Computed values

According to GW (G0W0 from r²SCAN), rhombohedral AlGa3O6 (space group No. 146) (start: r²SCAN) has a calculated E_gap of 6.0 eV. Experiment gives Al0.5Ga1.5O3 (alloy, monoclinic beta, C2/m) a band gap of 5.15 eV (film, XPS energy loss onset).
At the r²SCANh level, rhombohedral CoBO3 (space group No. 167) shows a calculated E_gap of 2.6 eV.
At the r²SCAN+rVV10 level, rhombohedral ScAuO2 (space group No. 166) shows a calculated E_gap of 2.2 eV.
According to hybrid DFT (HSE06), MgZn3O4 (space group P63mc) has a calculated E_gap of 3.2 eV. When MgZn3O4 (alloy, P63mc) is measured, the band gap is 3.83 eV (film, optical absorption).
According to hybrid DFT (HSE06), monoclinic CdNa4P2 (space group No. 11) has a calculated E_gap of 0.8 eV.
At the hybrid DFT (HSE06) level, cubic K2Cd2S3O12 (space group No. 198) shows a calculated E_gap of 5.8 eV.
At the hybrid DFT (HSE06) level, orthorhombic BiSnCs (space group No. 36) shows a calculated E_gap of 0.3 eV.
At the GW (G0W0 from r²SCAN) level, cubic germanium monotelluride (GeTe) (space group No. 198) (start: r²SCAN) shows a calculated E_gap of 1.0 eV. Experiment gives GeTe (R3m) an optical gap of 0.8 eV (crystalline, approximate absorption edge, probably Burstein-shifted above the true gap).
According to hybrid DFT (HSE06), monoclinic MgBiCaSbO6 (space group No. 4) has a calculated E_gap of 4.8 eV.
According to hybrid DFT (HSE06), PtSiP (space group P21/c) has a calculated E_gap of 0.6 eV.
According to DD-RSH-CAM with spin-orbit coupling, CsGaTe2 (space group C2/m) has a calculated E_gap of 2.7 eV.
At the DFT (r2SCAN) level, monoclinic Cu5Cs3O4 (space group No. 12) shows a calculated E_gap of 1.7 eV.
According to hybrid DFT (HSE06), rhombohedral carbon dioxide (CO2) (space group No. 166) has a calculated E_gap of 8.5 eV.
According to DFT (r2SCAN), SrCdO2 (space group Fd-3m) has a calculated E_gap of 2.3 eV.
According to r²SCAN+rVV10, CsYCd2Te4 (space group C2/m) has a calculated E_gap of 2.0 eV.
At the hybrid DFT (HSE06) level, TeSeO4 (space group P21) shows a calculated E_gap of 4.2 eV.